Formula, Symmetry, System, Theory, Result, lab value
MgScIr4, F-43m, -0.5% uniaxial strain along [111], r2SCAN, a 7.331 angstrom; density ρ 14.13 g cm⁻³; average nearest-neighbour interatomic distance 2.732 angstrom; minimum distance from Ir to its nearest neighbors 2.583 angstrom; maximum first-shell Ir–neighbour separation r_max 2.601 angstrom; strain averaged over the two transverse directions 0.144 %, -
hexagonal Pt2PbSi2, P6_3/mmc, -, HSE03+SOC, computed E_gap 0.00 eV, -
Rh, Fm-3m, +2% biaxial strain in the (110) plane, HSE06, "DOS within ~0.2 eV of E_F 0.911 states/eV per atom; average Fermi velocity 7.762 10⁵ m/s; elastic strain energy 19.11 meV atom⁻¹; average in-plane normal stress (+ tensile, − compressive) 11.06 GPa", -
alpha-PbO, P4/nmm, "+2% uniaxial strain along [110], other dimensions held", PBE0-1/3, computed E_gap 3.16 eV, "unstrained PbO (tetragonal alpha-PbO, P4/nmm): band gap = 1.9 eV (optical measurement)"